Simulation summary

Compound; Symmetry; Case; Method; Calculated E_gap [eV]; experiment
Al4As3Sb; No. 25; (001)-plane biaxial strain: +1%; DD-r²SCANH; 1.63; -
α-trisilicon tetranitride; -; applied [0001]–[11-20] shear of +6.75%; GW (G0W0 from r²SCAN); 6.35; unstrained Si3N4 (P31c): optical gap 5.6 eV (powder, diffuse reflectance edge)
AlW2ZrC2; No. 194; -; PBEsol; 0.00; -
half-Heusler PtHfGe; -; -; r²SCAN; 1.29; -
KRbAg2O4; Amm2; -; AM05; 0.86; -
SnCuYS3; No. 40; -; PBEsol; 1.23; -
BaMg3La2; P4/mmm; -; AM05; 0.00; -
Mg4Si3GeN8; No. 1; +2.4% strain along the [010] axis, no transverse cell relaxation; HSE06; 4.90; -